## CoAlNO [Pmc21]
GGA-PBEsol results
remark: not the ground state
volume: 10.7 Å³/atom

## monoclinic Cu2SiSe3 [#9], +1.5% isotropic strain within the (010) plane
r²SCAN results
volume: 21.1 Å³/atom

## monoclinic K2PbCl4 (potassium tetrachloroplumbate(II)) [#12]
r²SCAN results
volume: 31.3 Å³/atom

## orthorhombic Ni2Si (dinickel silicide) [#62], uniaxially strained by +1% along [010]
PET-OMat-S (machine-learned potential) results
volume: 11.0 Å³/atom
lab value: unstrained Ni2Si (Pnma): volume 10.92 Å³/atom (diffraction)

## tetragonal MgZr2Mo [#123]
GGA-PBEsol results
volume: 19.9 Å³/atom

## orthorhombic Co2PtMn [#47]
SOGGA results
remark: not the ground state
volume: 11.4 Å³/atom

## diamond-cubic germanium [#227]
GGA-PBEsol results
volume: 22.8 Å³/atom
lab value: volume 22.63 Å³/atom (diffraction)

## monoclinic CaV2O6 (calcium metavanadate) [#12]
r²SCAN results
volume: 14.2 Å³/atom

## monoclinic SnS2 (tin disulfide) [#14]
r2SCAN+D3(BJ) results
volume: 27.4 Å³/atom

## SnCd2S2Se [I4mm], +0.75% biaxial strain in the (110) plane
GGA-PBEsol results
volume: 22.1 Å³/atom

## trigonal PdAu2InBi [#156]
r2SCAN+rVV10 results
volume: 24.0 Å³/atom

## monoclinic Cu3Ag3Sn2Bi2 [#6]
HSE results
volume: 20.3 Å³/atom

## monoclinic Ge5S7 [#12]
r²SCAN results
volume: 21.1 Å³/atom

## Ga3AlAs3Sb [R3m]
GFN1-xTB (tight binding) results
volume: 24.6 Å³/atom

## hexagonal FeCo4Pt [#191]
EAM (force field) results
volume: 11.6 Å³/atom

## C10H12Sb2O4 [P-1]
HSE06+D3(BJ) results
volume: 11.6 Å³/atom